Calculated properties

A sheet of Sc2Se2Te (+1.5% biaxial strain in its plane) was studied in HSE03, where its calculated smallest valence-to-conduction band gap at the same k-point equals 1.851 eV. Ga2BAl3N6 (P31m) (+1% biaxial strain in the (0001) plane) was studied in PBEsol, where its hole effective mass (harmonic mean over directions) equals 0.583 m₀, its strain-induced change in total energy equals 2.852 meV atom⁻¹ and its avg. in-plane stress (+ = tension) equals 4.769 GPa. Within revTPSS, AlInN2 (P-4m2, #115) is found to have a hole effective mass (harmonic mean over directions) of 0.319 m₀. LuO8Ta2Y (C2, #5) was studied in PBE, where its frequency of the lowest Γ-point optical mode (negative values denote imaginary frequencies) equals 99.47 cm⁻¹. tungsten trisulphide (P4/nmm, #129) was studied in PBE+D3(BJ), where its lattice parameter along the a axis equals 6.310 Å, its c-axis lattice parameter equals 5.688 Å, its density ρ equals 4.107 g cm⁻³, its avg. NN distance r_NN equals 2.218 Å and its minimum nearest-neighbour distance for W equals 2.125 Å. Within vdW-DF2, rock-salt LaSb (Fm-3m) (+2% biaxial strain in the (001) plane, other dimensions held) is found to have a frequency of the lowest Γ-point optical mode (negative values denote imaginary frequencies) of 92.37 cm⁻¹. Within MACE-MPA-0 (machine-learned potential), cadmium(II) sulfide (P6_3mc, #186) is found to have an atomic volume of 26 Å3/atom. As measured, CdS (F-43m) has a volume of 24.81 Å³/atom (diffraction). Within LDA, AlN2Y (P4/mmm, #123) is found to have a frequency of the lowest Γ-point optical mode (negative values denote imaginary frequencies) of -309.4 cm⁻¹. Ca2CdCl8Sn (P4mm, #99) was studied in PET-MAD-S 1.6+D3(BJ) (machine-learned potential), where its atomic volume equals 27 Å3/atom. Within LDA, BaClF (F-43m, #216) (under 4 GPa) is found to have an atomic volume of 24 Å3/atom. Experimentally, BaClF (P4/nmm) at ambient pressure has a volume of 23.56 Å³/atom (diffraction). Within PBEsol, bronze-phase titania ((001) plane strained biaxially by +1.5%) is found to have a longest Ti bond length in the first coordination shell of 2.137 Å and an out-of-plane strain normal to (001) of -1.080 %. Within PBE, FeGe5Nd2Ni2 (Ibam, #72) is found to have a lattice parameter along the a axis of 9.868 Å, a unit-cell parameter b of 11.86 Å and a c-axis lattice parameter of 5.936 Å. Within r2SCAN, disodium oxide (Pn-3m, #224) (remark: without LO-TO splitting) is found to have an ω_max(Γ) of 441 cm⁻¹. CuGaSTe (R3m, #160) was studied in PET-MAD-S 1.6+D3(BJ) (machine-learned potential), where its frequency of the lowest Γ-point optical mode (negative values denote imaginary frequencies) equals 53.10 cm⁻¹. L10 PtZn was studied in PBEsol, where its Debye temperature from elastic constants equals 304.0 K. Co2Fe2Ni3 (I4mm, #107) was studied in EAM (force field), where its compression modulus equals 158 GPa. Within r2SCAN, AgAlCu2 (R3m, #160) (under 1.5 GPa) is found to have an atomic volume of 14 Å3/atom. GeSiW (Cmcm, #63) (ε_[100] = +0.8%, uniaxial) was studied in PBE (remark: doubtful), where its electronic density of states near the Fermi level (within about 0.2 eV) equals 0.142 states/eV per atom. tungsten triselenide (P-42_1m, #113) was studied in revTPSS (remark: doubtful: it includes the strain energy of another functional's geometry), where its E_f equals 0.1 eV per atom. Li4MoP4Ru3 (Amm2, #38) was studied in r2SCAN, where its electronic density of states near the Fermi level (within about 0.4 eV) equals 0.449 states/eV per atom. cubic titanium monocarbide was studied in WC, where its electronic density of states near the Fermi level (within about 0.2 eV) equals 0.148 states/eV per atom. Within r2SCAN, Ge4Pb2SiSn (Amm2, #38) ((010) plane strained biaxially by -0.75%) is found to have an atomic volume of 28 Å3/atom. Cd2Mg5O7 (C2/m, #12) ((001) plane strained biaxially by -3%) was studied in PBEsol, where its avg. in-plane stress (+ = tension) equals -9.987 GPa. AuAlTeSe (Pmm2) was studied in PBE+D3(BJ), where its atomic volume equals 24 Å3/atom. Within PBEsol, Ca2H3AsO6 (P-62m) (remark: without LO-TO splitting) is found to have an ω_max(Γ) of 3717 cm⁻¹. Li7O6Sb (R3, #146) was studied in RPBE, where its calculated band gap equals 2.9 eV. Br3ClK4 (Im-3m, #229) was studied in PBEsol, where its hole effective mass (harmonic mean over directions) equals 1.023 m₀, its Hill shear modulus equals 10.02 GPa, its Young's modulus (Voigt–Reuss–Hill average) equals 25.59 GPa, its elastic stiffness c11 equals 45.83 GPa and its elastic stiffness c12 equals 5.83 GPa. Within LDA, AlBN2 (P-6m2) is found to have an atomic volume of 11 Å3/atom. HfW (Cmmm, #65) was studied in PBE, where its frequency of the lowest Γ-point optical mode (negative values denote imaginary frequencies) equals 86.85 cm⁻¹. A two-dimensional (2D) nanosheet of molybdenum ditelluride (both in-plane lattice constants changed by +1%) was studied in HSE06, where its electron affinity χ equals 3.8 eV. Within revPBE, Ge (P43212) (remark: doubtful: it includes the strain energy of another functional's geometry) is found to have an E − E_lonsdaleite of 131.6 meV atom⁻¹. CoRuSi2 (P4/mmm) was studied in PBEsol, where its electronic density of states near the Fermi level (within about 0.2 eV) equals 0.458 states/eV per atom and its mean magnitude of the group velocity on the Fermi surface equals 3.876 10⁵ m/s.